First-principles data

| formula | space group | case | functional | remark | result | lab value |
|---|---|---|---|---|---|---|
| monoclinic GeSi5 | #12 | +1% uniaxial strain along [010] | PBEsol | - | atomic volume 20.7 Å^3/atom | - |
| BiSbSe3 | - | two-dimensional (2D) nanosheet | PBEsol | - | unit-cell parameter a 4.049 angstrom; avg. NN distance rNN 2.844 angstrom; thickness between the outermost atoms 6.917 angstrom | - |
| trigonal ordered GaSe0.5S0.5 | #156 | -1% uniaxial strain along [1-100] | PBE+D3(BJ) | - | atomic volume 23.0 Å^3/atom | - |
| rhombohedral In2O3 (diindium trioxide) | #160 | - | HSE06@PBE | - | calculated band gap Eg 1.97 eV | In2O3 (Ia-3): band gap 2.6 eV (298 K, indirect) |
| ScYAl2N4 | P-42m | - | PBEsol | without LO-TO splitting | highest Γ-point phonon frequency 648 cm^-1 | - |
| tetragonal Fe2CoNi intermetallic | #99 | +1.5% uniaxial strain along [110] | PBEsol | - | magnetization M 1.92 μB/atom | - |
| trigonal indium fluoride (In2F) | #164 | - | PBE | - | atomic volume 21.9 Å^3/atom | - |
| rhombohedral ordered Mg0.5Zn0.5O | #160 | +0.8% biaxial strain in the (0001) plane | rigid-ion Morse (force field) | - | strain-induced change in total energy 1.096 meV/atom; direction-averaged in-plane stress σip (positive for tension) 1.834 GPa | - |
| trigonal GaAlB2N4 | #156 | at 4 GPa | rev-vdW-DF2 | - | unit-cell parameter a 2.786 angstrom; lattice constant c 9.469 angstrom; crystal density 4.549 g/cm³; avg. NN distance rNN 1.722 angstrom; minimum distance from N to its nearest neighbors 1.523 angstrom; longest N bond length in the first coordination shell 1.876 angstrom | - |
| anti-CdI2-type CTa2 | - | - | PBEsol | - | crystal density 15.19 g/cm³; avg. NN distance rNN 2.180 angstrom; unit-cell parameter a 3.096 angstrom; lattice constant c 4.924 angstrom; average Ta-site bond length (3 nearest neighbors) 2.180 angstrom | density 15.1 g/cm³ (298 K), a = 3.091 Å (α, hexagonal) |
| cubic potassium tin sulfide (K4SnS4) | #215 | +1.5% biaxial strain in the (001) plane | PBEsol+D3(BJ) | doubtful | harmonic average of the effective mass of holes over crystal directions 5.657 m_e | - |
| sulvanite Cu3NbS4 | P-43m | +1% uniaxial strain along [001] | MACE-MPA-0 (machine-learned potential) | - | wavenumber of the lowest-lying optical phonon at the Brillouin zone centre (negative if imaginary) 76.29 cm^-1 | - |
| orthorhombic calcium lead tin oxide (CaPbSn2O6) | #25 | on the lattice of CaPbZr2O6 | HSE06 | - | calculated smallest direct gap 2.977 eV | - |
| Cu2NiSnS4 | I-4 | - | PBE | - | D(E) averaged from about 0.2 eV below to about 0.2 eV above EF 0.631 states/eV per atom; electron spin polarization in an energy window around EF -27.87 %; maximum spin magnetic moment on a single atom 0.580 Bohr magnetons | - |
| rhombohedral Ba3AsPO8 | #160 | +4.5% uniaxial strain along [0001] | PBE | - | calculated smallest direct gap 4.184 eV | - |
| molybdenum rhenium selenide (MoReSe4) | - | two-dimensional (2D) nanosheet | WC | - | D(E) averaged from about 0.2 eV below to about 0.2 eV above EF 0.416 states/eV per atom | - |
| orthorhombic Mg2SnSiN4 | #39 | - | PET-OMat-S+D3(BJ) (machine-learned potential) | - | formation enthalpy -0.86 eV atom⁻¹ | - |
| rhombohedral chromium aluminum oxide (CrAl3O6) | #146 | - | HSE06 | - | magnetization M 0.30 μB/atom | - |
| CsCl-type ScPt | - | - | rev-vdW-DF2 | - | C44 58.49 GPa; polycrystalline Poisson's ratio ν (Hill average) 0.360; longitudinal acoustic velocity (polycrystalline average) 4.264 km s⁻¹; transverse acoustic velocity vT in polycrystalline form 1.993 km s⁻¹; Debye temperature derived from elastic moduli 256.4 K | Debye temperature 227 K (CsCl type, calorimetric, extrapolated to 0 K) |
| ZnHgTe2 | P3m1 | - | PBEsol | - | crystal density 6.935 g/cm³; avg. NN distance rNN 2.685 angstrom; unit-cell parameter a 4.435 angstrom; lattice constant c 7.326 angstrom; average Zn-site bond length (4 nearest neighbors) 2.669 angstrom | - |
| trigonal lanthanum neodymium oxide (LaNdO3) | #156 | -1% biaxial strain in the (0001) plane | SevenNet-0+D3(BJ) (machine-learned potential) | - | atomic volume 15.7 Å^3/atom | - |
| monoclinic ordered GeSe0.5Te0.5 | #8 | -2% biaxial strain in the (010) plane | LDA | - | atomic volume 23.0 Å^3/atom | - |
| CaAl2Si2-type BaCd2As2 | - | - | PBEsol | - | calculated smallest direct gap 0.292 eV | band gap 0.4 eV (CaAl2Si2-type trigonal, ceramic, four-probe electrical resistivity versus temperature) |
| tetragonal hafnium zirconium titanium oxide (HfZr2TiO8) | #115 | at 16 GPa | PBE | - | atomic volume 10.3 Å^3/atom | - |
| gamma′-trinickel aluminide | #221 | - | PBEsol | - | magnetization M 0.18 μB/atom | saturation moment per atom 0.0575 μB (L12) |
| Hf3NbO8 | I-42m | -1.5% uniaxial strain along [001], other dimensions held | PBEsol | doubtful: the average over energy may be far from the value at the Fermi level itself, and can even change the other way | D(E) averaged from about 0.4 eV below to about 0.4 eV above EF 0.338 states/eV per atom | - |
| tetragonal AuIn2Bi2 intermetallic | #107 | - | PBE+D3(BJ) | - | formation enthalpy 0.00 eV atom⁻¹ | - |
| rhombohedral In4P2AsSb | #160 | - | MACE-MPA-0 (machine-learned potential) | - | wavenumber of the lowest-lying optical phonon at the Brillouin zone centre (negative if imaginary) 31.45 cm^-1 | - |
| IrCo | R-3m | - | PBEsol | - | atomic volume 12.5 Å^3/atom | - |
| monoclinic CoPd3Ni2 intermetallic | #12 | -4.5% uniaxial strain along [001] | LDA | - | magnetization M 0.68 μB/atom | - |
| tetragonal strontium lead titanium oxide (Sr2PbTi3O9) | #123 | -0.5% biaxial strain in the (001) plane | r2SCAN | - | strain-induced change in total energy 0.835 meV/atom; direction-averaged in-plane stress σip (positive for tension) -1.925 GPa | - |
| rocksalt scandium monobismuthide | #225 | - | r2SCAN | - | calculated band gap Eg 0.00 eV | - |